Simulation summary

[SevenNet-0 (machine-learned potential)] rhombohedral perovskite AlLaO₃, at 3 GPa: volume = 11 Å³/atom [experimental value: AlLaO3 (R-3c) at ambient pressure: volume 11.05 Å³/atom (diffraction)]
[PBE+D3(BJ)] MgGeO2 in P4mm: volume = 15 Å³/atom
[GGA-PBEsol] SrCl2 in P42/mnm (remark: doubtful: two programs disagree under PBEsol): volume = 33 Å³/atom [experimental value: SrCl2 (Fm-3m): volume 28.30 Å³/atom (diffraction)]
[GGA-PBE] GeSi₂O₆ in C222, #21, -0.5% biaxial strain in the (001) plane: volume = 15 Å³/atom
[PET-OMat-S (machine-learned potential)] Ca2SSe in P-6m2: volume = 30 Å³/atom
[PET-MAD-S 1.6 (machine-learned potential)] IrCu3 in Cmmm, at 4 GPa: volume = 12 Å³/atom
[r2SCAN meta-GGA] Zr₂BiNaO₆ in R3, #146, -1% biaxial strain in the (10-10) plane: volume = 13 Å³/atom
[GGA-PBE] Nb₂BiNaO₆ in P4/mmm, #123, at 10 GPa: volume = 12 Å³/atom